Computed values

Q: What does r²SCAN give for Mg2Mn2Ta2O9 (space group P-3c1)?
A: The largest spin moment on one atom is 4.520 μB.

Task: estimate the PET-OMAD-S (machine-learned potential) result for wurtzite ZnS (uniaxial [11-20] strain of +2.4%, laterally clamped) (remark: without LO-TO splitting).
Answer: highest zone-center phonon 329 cm-1
When unstrained ZnS (F-43m) is measured, the highest zone-centre phonon is 277 cm⁻¹ (Raman scattering at room temperature).

Task: estimate the AIREBO (force field) result for cubic diamond (C) (+3% equibiaxial strain in (001)).
Answer: volume 6 Å³/atom
In the lab, unstrained C (Fd-3m) shows a volume of 5.67 Å³/atom (323 K, diffraction).

Q: What does LDA give for orthorhombic Ag2Se (space group Cmcm, #63) (input space group Pnma, No. 62)?
A: The volume is 21 Å³/atom.
Experiment gives Ag2Se (P212121) a volume of 19.80 Å³/atom (diffraction).

Q: What does optB88-vdW give for orthorhombic TaNb2N3 (space group Immm, #71)?
A: The calculated band gap is 0.0 eV.

Task: estimate the MACE-MPA-0 (machine-learned potential) result for orthorhombic Ca2CdGeO5 (space group Pmm2, #25).
Answer: volume 20 Å³/atom

Task: estimate the r²SCAN result for Li2TaNbO6 (space group P4/mmm).
Answer: calculated band gap 2.0 eV

Q: What does r²SCAN give for tetragonal ordered Ba0.5Ca0.5RuO3 (space group P4/mmm, #123) (at p = 10 GPa)?
A: The volume is 12 Å³/atom.